First-principles data

crystal; space group; system; method; remark; highest Γ-point phonon frequency [cm⁻¹]; measured
Mg3HgS4; P-43m; -; r2SCAN; without LO-TO splitting; 348; -
Cd2Hg2ZnS5; I-4m2; biaxially strained by -0.5% in the (001) plane; PET-OMat-S (machine-learned potential); without LO-TO splitting; 279; -
Co2PtNi; I4/mmm; under biaxial strain of -3% in the (100) plane, other dimensions fixed; PET-OMat-S (machine-learned potential); without LO-TO splitting; 280; -
TiV3; Fm-3m; -; PBEsol; without LO-TO splitting; 247; -
HfTiAu2; P4mm; biaxially strained by -1.5% in the (001) plane; PBEsol; without LO-TO splitting; 257; -
PdTeO4; C2/c; -; PET-OMAD-S (machine-learned potential); without LO-TO splitting; 636; -
SiGe; P3m1; -; PET-OMat-S (machine-learned potential); without LO-TO splitting; 398; Si0.5Ge0.5 (diamond-type random alloy, Fd-3m): highest zone-centre phonon = 490 cm⁻¹ (film, 300 K, Raman scattering)
berndtite (stannic sulfide); P-3m1; biaxially strained by -1.6% in the (10-10) plane; rVV10; without LO-TO splitting; 316; unstrained SnS2 (P-3m1): highest zone-centre phonon = 339 cm⁻¹ (single crystal, room-temperature far-infrared reflectivity)
In3AsS3; Cm; -; PBEsol; without LO-TO splitting; 335; -
CaAgCuSi2; I-4m2; -; AM05; without LO-TO splitting; 442; -
FeGa2Te4; P-42m; uniaxial [001] strain of -3.6%; r2SCAN; "not the ground state; without LO-TO splitting"; 226; -
SrLa2SnO6; R3; at 4 GPa; PBEsol; without LO-TO splitting; 610; -
ZnHg4SSe4; Imm2; -; PBEsol; without LO-TO splitting; 250; -
Hg5S3Te2; R3m; -; Stillinger-Weber (force field); without LO-TO splitting; 336; -
MgRh5; R32; at a pressure of 3 GPa; r2SCAN; without LO-TO splitting; 334; -
NiRhAl2; P4/mmm; -; PBEsol; without LO-TO splitting; 361; -
CuPd2Sn; Fm-3m; -; HSE06; without LO-TO splitting; 176; -
NiAs-type NbS; P63/mmc; +2% uniaxial strain along [1-100]; PBEsol; without LO-TO splitting; 394; -
MgHgZn2Se4; P3m1; -; MACE-MPA-0+D3(BJ) (machine-learned potential); without LO-TO splitting; 293; -
Ag2HgSnS2Se2; Fmm2; biaxially strained by -2.4% in the (001) plane; PET-OMAD-S (machine-learned potential); without LO-TO splitting; 312; -
YGaI4; C2/m; -; rVV10; without LO-TO splitting; 170; -
Zr4NiPd; I422; -; PBEsol; without LO-TO splitting; 240; -
SrAl2Ge2O8; P-3; -; PBEsol; without LO-TO splitting; 1054; -
Zn2SnSiAs4; I-42m; at a pressure of 1.5 GPa; PBEsol; without LO-TO splitting; 413; -
CoNi2Al; R-3m; -; PET-OMat-S (machine-learned potential); without LO-TO splitting; 351; -
Ta3MoV2C6; P4mm; -; PET-OMat-S (machine-learned potential); without LO-TO splitting; 706; -
Sc4PdNi2Cu; R-3m; shear strain of +4.5% between the [0001] and [1-100] directions; HSE06; without LO-TO splitting; 276; -
TaPd2Al; P4/mmm; -; LDA; without LO-TO splitting; 308; -
La2Sc3In2N7; R3m; at the lattice parameters of Y2Sc3In2N7; r2SCAN; without LO-TO splitting; 634; -
Pd2In; Fd-3m; -; PBEsol; without LO-TO splitting; 301; -
SrAlF6; Fm-3m; biaxially strained by +3.6% in the (001) plane; PET-MAD-S 1.6 (machine-learned potential); without LO-TO splitting; 613; -
bismuth oxytelluride; I4/mmm; uniaxial [001] strain of +2%; HSE06; without LO-TO splitting; 401; -